Crystal & Symmetry & Case & Functional & Remark & Result & measured \\
\hline
SnPtSe4 & - & nanosheet & PBE0@PBE & - & calculated lowest direct bandgap 2.486 eV & - \\
trigonal calcium magnesium nitride (CaMg2N2) & P-3m1 & - & PBE0@PBE & - & calculated bandgap 3.8 eV & band gap = 3.2 eV (trigonal P-3m1, powder, 300 K, diffuse reflectance) \\
VSnSe4 & - & nanosheet, +1% uniaxial strain along a shortest lattice vector & PBEsol & - & density of states within about 0.2 eV of the Fermi energy 0.472 states/eV per atom; energy relative to the unstrained structure 0.473 meV atom⁻¹; uniaxial stress as force per unit width (positive for tension) 0.388 N/m & - \\
trigonal WMoS3Se & P3m1 & -0.5% biaxial strain in the (0001) plane & SevenNet-l3i5+D3(BJ) (machine-learned potential) & - & energy relative to the unstrained structure 0.713 meV atom⁻¹; average in-plane stress (tensile positive) -1.280 GPa & - \\
LiCdAuSn & F-43m & - & PBEsol & - & formation energy -0.3 eV atom⁻¹ & - \\
PbSrSn2O6 & P4/mmm & - & MACE-MPA-0 (machine-learned potential) & - & arithmetic mean of the Voigt and Reuss shear moduli 81.79 GPa; VRH Young's modulus 205.5 GPa; relative total energy (I-42m phase taken as zero) 35.36 meV atom⁻¹ & - \\
hexagonal boron nitride (BN) & P-6m2 & +1.5% biaxial strain in the (0001) plane & rev-vdW-DF2 & doubtful: the k-points may have missed a band edge, or a crossing of bands & electron band mass 0.82 m₀ & - \\
orthorhombic Fe5Ni3 & Cmmm & - & EAM (force field) & doubtful: it relaxed to a cell whose proportions differ from the given one's by over 8%; without LO-TO splitting & ω_max(Γ) 310 cm^-1 & - \\
cubic TaMnPtAl & F-43m & - & SevenNet-0 (machine-learned potential) & - & arithmetic mean of the Voigt and Reuss shear moduli 27.47 GPa; VRH Young's modulus 78.57 GPa; elastic constant C11 193.8 GPa; elastic constant C12 183.2 GPa; elastic constant C44 68.25 GPa; ν (Hill average) 0.430 & - \\
orthorhombic Ti8CN7 & Cmmm & +1% biaxial strain in the (001) plane & GFN1-xTB (tight binding) & - & energy relative to the unstrained structure 2.548 meV atom⁻¹; average in-plane stress (tensile positive) 3.679 GPa & - \\
Y3Au3Sb4 & I-43d & -1.2% biaxial strain in the (001) plane & HSE06@PBE & - & calculated lowest direct bandgap 1.104 eV & - \\
rhombohedral Bi4S3Te3 & R3m & +0.5% biaxial strain in the (0001) plane & PBE+D3(BJ) & - & ε⊥ (normal to the (0001) plane) -0.568 % & - \\
hcp Au & P63/mmc & +1.6% biaxial strain in the (11-20) plane, other dimensions held & LDA & doubtful & density of states within about 0.2 eV of the Fermi energy 0.318 states/eV per atom & - \\
tetragonal Ba4BiSb & I4mm & - & LDA & - & volume per atom 40 A^3/atom & - \\
2H-silicon carbide & P63mc & -0.5% uniaxial strain along [0001] & LDA & without LO-TO splitting & ω_max(Γ) 855 cm^-1 & unstrained SiC (3C (zinc blende), F-43m): highest zone-centre phonon = 797.5 cm⁻¹ (292 K, FTIR reflectance) \\
NaCl-type tin(II) telluride & - & +2.4% uniaxial strain along [110] & PBEsol & - & calculated bandgap 0.0 eV & unstrained SnTe (NaCl type, Fm-3m): band gap = 0.18 eV (300 K) \\